DFT-r2SCAN predicts that orthorhombic Ru$_{3}$Co$_{5}$ in Pmm2 has a mean density of states in a window of roughly ±0.2 eV centred on E$_{F}$ of 1.001 states/eV per atom, a spin polarization P close to the Fermi level of -8.39 % and a maximum site-projected spin moment of 1.882 Bohr magnetons.
PET-MAD-S 1.6 (machine-learned potential) gives hexagonal lead monotelluride in P6$_{3}$/mmc (initialized in the wurtzite phase) a V/N of 43 Å³ per atom. When PbTe (Fm-3m) is measured, the volume is 33.73 Å³/atom (diffraction).
DFT-PBEsol gives orthorhombic Sr$_{2}$Ni$_{3}$O$_{5}$ in Immm a heat of formation of -1.6 eV/atom.
DFT-HSE06 predicts that monoclinic MnGeSe$_{4}$ in C2/m (ferromagnetic) has a maximum site-projected spin moment of 3.727 Bohr magnetons.
SevenNet-l3i5 (machine-learned potential) gives monoclinic Mg$_{2}$Cu$_{2}$Ga$_{3}$ in C2/m a bulk modulus B$_{0}$ of 67 GPa.
PET-OMAD-S (machine-learned potential) predicts that hexagonal Zr$_{2}$Ir$_{2}$GaAl in P-6m2 has a Hill shear modulus of 26.01 GPa, an E$_{VRH}$ of 73.62 GPa, a stiffness matrix element C11 of 260.0 GPa, a stiffness matrix element C12 of 181.7 GPa, a stiffness matrix element C13 of 126.6 GPa and a stiffness matrix element C33 of 122.2 GPa.
HSE06+D3 gives orthorhombic carbon bisulfide in Cmce (-0.8% biaxial strain parallel to (001)) an onset energy of strong light absorption (abs. coeff. 10/μm) of 4.336 eV, a R at 589 nm of 11.37 %, a n at 589 nm of 2.017, an extinction coefficient at 589 nm of 0.000, a n at 193 nm of 0.060 and an extinction coefficient at 193 nm of 0.582.
DFT-r2SCAN gives face-centered cubic metallic silver (+1.5% biaxial strain parallel to (111)) (remark: doubtful: the k-mesh, or the interpolation on it, may be too coarse) a unit-cell edge length a of 4.128 Å, a theoretical density of 10.19 g cm⁻³, an average nearest-neighbour interatomic distance of 2.892 Å, a shortest Ag nearest-neighbour distance of 2.892 Å and a (111) out-of-plane strain of -1.285 %. Experimentally, unstrained Ag (Fm-3m) has a density of 10.5 g/cm³ (bulk). Experimentally, unstrained Ag (fcc, Fm-3m) has a = 4.09 Å (300 K, derived from recommended density).
DFT (LDA) predicts that cubic tetramanganese nitride in Pm-3m (+3% biaxial strain parallel to (110)) has an energy difference ΔE with respect to the unstrained lattice of 29.99 meV atom⁻¹ and a direction-averaged in-plane stress σ$_{ip}$ (positive for tension) of 15.54 GPa.
MEAM (force field) predicts that cubic aluminium nitride in F-43m (+3% shear, axes [110] and [001]) has an energy difference ΔE with respect to the unstrained lattice of 2.868 meV atom⁻¹ and a shear stress of 2.947 GPa.
PET-OMAD-S (machine-learned potential) gives tetragonal Pb$_{2}$Pt$_{2}$SSe$_{3}$ in P4mm (remark: without LO-TO splitting) a maximum zone-center phonon frequency (no LO-TO splitting) of 317 cm-1.
DFT-HSE06 gives tetragonal UCu$_{2}$Si$_{2}$ in P4/nmm (remark: doubtful: it includes the strain energy of another functional's geometry) a heat of formation of -0.5 eV/atom.
DFT-r2SCAN predicts that CaLa2SnO6 in R-3 has a V/N of 15 Å³ per atom.
SevenNet-0 (machine-learned potential) gives orthorhombic CrRu$_{2}$MgZn in Pmmn (+1.5% biaxial strain parallel to (100)) a V/N of 14 Å³ per atom.
LDA+U predicts that rhombohedral ZnCrF$_{6}$ in R-3 has a maximum site-projected spin moment of 1.738 Bohr magnetons.
PET-OMAD-S (machine-learned potential) gives monoclinic CsAgCdS$_{2}$ in P2/c a Hill shear modulus of 8.55 GPa, an E$_{VRH}$ of 22.47 GPa, a ν (Hill average) of 0.314, a polycrystalline longitudinal sound velocity of 2.491 km/s, a transverse elastic wave velocity in the polycrystal of 1.298 km/s and a Debye temperature from elastic constants of 143.6 K.
DFT (LDA) gives monoclinic Hf$_{2}$TiSe$_{6}$ in C2/m a mean density of states in a window of roughly ±0.2 eV centred on E$_{F}$ of 0.135 states/eV per atom.
rVV10 predicts that triclinic C$_{16}$H$_{16}$N$_{2}$S$_{4}$ in P-1 (at 4 GPa) has a m$_{e}$* of 1.60 mₑ.
LDA (VWN) gives tetragonal SrCo$_{4}$P$_{3}$ in P4/mmm (keeping the SrRh$_{4}$P$_{3}$ lattice) a mean density of states in a window of roughly ±0.2 eV centred on E$_{F}$ of 0.864 states/eV per atom.
SevenNet-l3i5+D3(BJ) (machine-learned potential) gives rhombohedral carbonyl sulphide in R3m a bulk modulus B$_{0}$ of 3 GPa.
DFT-PBEsol gives orthorhombic TaNbMn in Imma (ferromagnetic) a V/N of 15 Å³ per atom.
DFT-r2SCAN predicts that tetragonal Mg$_{7}$CuO$_{8}$ in P4/mmm has a bulk modulus B$_{0}$ of 171 GPa.
optB88-vdW predicts that InAuAs2 in C2/m has a mean density of states in a window of roughly ±0.2 eV centred on E$_{F}$ of 0.248 states/eV per atom and a mean magnitude of the group velocity on the Fermi surface of 8.649 10⁵ m/s.
DFT-HSE06 predicts that Ga2B2P3Sb in R3m (remark: doubtful: it includes the strain energy of another functional's geometry) has a heat of formation of -0.1 eV/atom.
GW (G0W0 from r2SCAN) gives antipolar orthorhombic zirconium(IV) oxide (+4.5% shear, axes [010] and [001]) a calculated direct band gap of 5.402 eV. Measurements on unstrained ZrO2 (monoclinic, P21/c) find a smallest direct gap of 5.3 eV (electron energy loss spectroscopy).
HSE06+D3 predicts that rhombohedral ordered In$_{0.75}$Ga$_{0.25}$Se in R3m (-1% biaxial strain parallel to (0001)) has a calculated energy band gap of 1.5 eV.
DFT-PBEsol gives trigonal Ir$_{3}$AgCu$_{2}$ in P3m1 a heat of formation of 0.2 eV/atom.
DFT (LDA) gives wurtzite indium mononitride in P6$_{3}$mc (+2.25% biaxial strain parallel to (0001)) (remark: without LO-TO splitting) a maximum zone-center phonon frequency (no LO-TO splitting) of 558 cm-1. Measurements on InN (F-43m) find a highest zone-centre phonon of 457 cm⁻¹ (film, Raman scattering).
PBEsol+SOC gives orthorhombic CoAl$_{2}$SO$_{8}$ in Cmmm (-1.6% biaxial strain parallel to (001)) a mean density of states in a window of roughly ±0.4 eV centred on E$_{F}$ of 0.227 states/eV per atom, a maximum site-projected spin moment of 0.655 Bohr magnetons and a magnitude of the largest atomic orbital magnetic moment of 0.006 Bohr magnetons.
DFT-HSE06 predicts that monoclinic Ti$_{2}$P$_{2}$O$_{9}$ in P2$_{1}$/c (+1.6% axial strain in the [010] direction) (remark: doubtful) has a m$_{e}$* of 5.57 mₑ.
SCAN predicts that orthorhombic V$_{3}$GeN in Cmcm has a mean density of states in a window of roughly ±0.2 eV centred on E$_{F}$ of 0.695 states/eV per atom.
DFT-r2SCAN gives tetragonal ordered BaZn$_{3.5}$Cd$_{0.5}$ in P-4m2 a unit-cell edge length a of 4.534 Å, a unit cell dimension c of 11.07 Å, a theoretical density of 6.164 g cm⁻³, an average nearest-neighbour interatomic distance of 2.824 Å, a shortest Ba nearest-neighbour distance of 3.481 Å and a largest Ba–ligand distance in the first coordination shell of 3.935 Å.